Calculations on ilmenite-type ZnSiO3 (R-3, #148) with LDA yield a volume of 8.7 Å³ per atom. Measurements on ZnSiO3 (C2/c) find a volume of 11.05 Å³/atom (diffraction).
With r2SCAN, we obtain for CsCd2BO3Cl2 (R32, #155) a hole mass (harmonic mean over directions) of 2.166 m_e and a highest zone-centre vibration of the computed cell of 1236 cm⁻¹.
With vdW-DF-cx, we obtain for Ba2TiTaO6 (P4/mmm, #123) (remark: doubtful: it includes the strain energy of another functional's geometry) a formation energy of -3.39 eV per atom.
With SevenNet-0 (machine-learned potential), we obtain for CrMo2Ru6Si3 (Immm, #71) a volume of 13.6 Å³ per atom.
Calculations on WRu5 (P-62m) with optB88-vdW yield a volume of 14.3 Å³ per atom.
With r2SCAN, we obtain for TiAg3 (P63/mmc, #194) (+1% (0001) biaxial strain) (remark: doubtful) a volume of 17.5 Å³ per atom.
Calculations on Zn6TaV3O16 (Cm, #8) with PBEsol yield a bulk modulus of 122 GPa.
With r2SCAN, we obtain for Au3AgZn4 (R-3m, #166) (P = 20 GPa) a lowest optical phonon at the zone centre (negative if imaginary) of 63.10 cm⁻¹.
With HSE06, we obtain for lucabindiite (KAs4O6Cl) a volume of 18.3 Å³ per atom. Experimentally, it has a volume of 17.68 Å³/atom (diffraction).
Calculations on Mg3CdO4 (Imm2) with PBEsol yield a lowest optical phonon at the zone centre (negative if imaginary) of 122.5 cm⁻¹, a mean electronic relative permittivity of 3.590 and a long-wavelength refractive index (mean over directions) of 1.895.
With r2SCAN, we obtain for NaCO3 (R-3c, #167) a formation energy of -1.40 eV per atom.
Calculations on SnTi2O (Cmmm, #65) with LDA yield a formation energy of -1.44 eV per atom.
With r2SCAN+SOC, we obtain for B19 TiAu (+1.5% biaxial strain parallel to (001), zero out-of-plane strain) a net magnetic moment of 0.59 μB per atom.
With HSE06, we obtain for RhCuTe4 (P2/m, #10) (uniaxially strained by -0.8% along [100]) a volume of 25.3 Å³ per atom.
With PBEsol+D3(BJ), we obtain for CsRb2P (Fm-3m, #225) an elastic constant C44 of 16.24 GPa, a Poisson's ratio (Hill average) of 0.284, a longitudinal speed of sound in a polycrystal of 2.786 km/s, a transverse speed of sound in a polycrystal of 1.530 km/s and an elastic Debye temperature of 158.2 K.
Calculations on Co2NiAl3 (C2/m, #12) with LDA (remark: doubtful: it includes the strain energy of another functional's geometry) yield a formation energy of -0.45 eV per atom.